DFT results

1. tetragonal TiMn2O6 (P42/mnm): r2SCAN+U formation energy -2.3 eV/atom
2. VWSi2 (Pm): DFT (r2SCAN) formation energy -0.4 eV/atom
3. Ca3CuOsO6 (R-3c): DFT (r2SCAN) formation energy -2.2 eV/atom
4. Ca2CoPd2Si (C2/m): DFT (PBEsol) bulk modulus 109 GPa
5. orthorhombic BeNa2O2 (101) surface (Ibam): DFT (r2SCAN) surface energy 0.8 J/m2
6. monoclinic TaHfCuTe5 (P21/m): r2SCAN+rVV10 density 8.39 g/cm³, energy above competing phases 108 meV/atom, cohesive energy 4.43 eV/atom, states at Fermi level 0.35 per eV per atom
7. trigonal Zr3O (10-11) surface (P-31m): DFT (r2SCAN) surface energy 1.9 J/m2
8. trigonal PdMg2F6 (P-31m): DFT (r2SCAN) density 4.22 g/cm³, energy above competing phases 36 meV/atom, cohesive energy 4.41 eV/atom
9. orthorhombic ScSbF6 (Pnma): r2SCAN+rVV10 calculated band gap 5.1 eV
10. SrZr2O5 (P-62m): DFT (r2SCAN) formation energy -3.4 eV/atom
11. monoclinic perovskite MnBiO3 (C2/c), transition: Curie: HSE06 fit to orders, Monte Carlo Curie temperature by the fit to orders in HSE06 121 K [experiment: Curie temperature 100 K (roughly, by magnetometry, on a single crystal)]
12. tetragonal Al3ZnFe2 (101) surface (I4122): DFT (r2SCAN) surface energy 1.8 J/m2